First-principles data

Experimentally, RuO2 (P42/mnm) has a band gap of 0 eV (a metal, no gap). With r²SCAN+rVV10, we obtain for CaCl2-type ruthenium(IV) oxide a calculated band gap of 0.0 eV.
In the lab, Bi2Te3 (phase not stated) shows a band gap of 0.15 eV (approximate value). With LC-ωPBE, we obtain for bismuth telluride (space group R-3c, #167) a calculated band gap of 4.5 eV.
Measurements on V2O5 (Pmmn) find a band gap of 2.4 eV. Calculations on α-vanadium(V) oxide (space group Pmmn, #59) with optB88-vdW yield a calculated band gap of 1.8 eV.
Calculations on Cd3STe2 (space group Imm2, #44) ((001) plane strained biaxially by -1%) with rSCAN yield a calculated band gap of 0.9 eV.